Calculated properties

Within r2SCAN meta-GGA, lithium tetrafluoroaluminate (LiAlF4) (space group Cmcm, orthorhombic) is found to have an ε∞ (r2SCAN) of 1.86.
FeS2O6F2 (space group P-1, triclinic) was studied in r2SCAN+U, where its V/N equals 14.0 Å3/atom.
LiCrSi2O6 (space group C2/c, monoclinic) was studied in r2SCAN meta-GGA, where its ρ equals 3.44 g/cm3, its energy relative to the most stable decomposition products equals -4 meV atom⁻¹ and its cohesive energy Ec equals 5.94 eV atom⁻¹.
As measured, NaCuSe (P4/nmm) has a volume of 19.11 Å³/atom (diffraction). Within r2SCAN meta-GGA, sodium copper selenide (NaCuSe) (space group F-43m, cubic) is found to have a V/N of 18.4 Å3/atom.